Calculated properties

Within DFT (PBE), RuTe2 (Pa-3) is found to have a volume of 22 Å^3/atom. Experiment gives RuTe2 (Pa-3) a volume of 21.75 Å³/atom (diffraction).
PbHgO2 (R-3m) was studied in r2SCANh, where its calculated smallest valence-to-conduction band gap at the same k-point equals 2.672 eV.
Cu3Au-type ZrIr3 was studied in DFT (PBEsol) (remark: without LO-TO splitting), where its highest Γ-point phonon frequency equals 213 cm^-1.
aluminum nitride (AlN) ((0001) in-plane biaxial strain of -2.25%, no out-of-plane cell relaxation) was studied in r2SCAN meta-GGA, where its effective mass of electrons equals 0.31 mₑ.
Within DFT (PBEsol), BeZn2S3 (#156) ((10-10) in-plane biaxial strain of +2%) (remark: without LO-TO splitting) is found to have a highest Γ-point phonon frequency of 564 cm^-1.
Within LAK, YAg2Sn (#225) (lattice parameters set to YPd2Sn values) (remark: doubtful) is found to have an avg. Fermi velocity v_F of 8.862 10⁵ m/s.
ThCr2Si2-type BaCu2S2 ((001) in-plane biaxial strain of +1%) was studied in DFT (PBEsol), where its strain component in the direction normal to (001) equals -0.841 %.
Within SCAN, InAlN2 (R-3m) (+3.38% shear strain between [1-100] and [0001]) (remark: doubtful) is found to have a direction-averaged hole mass m_h (harmonic mean) of 0.679 mₑ.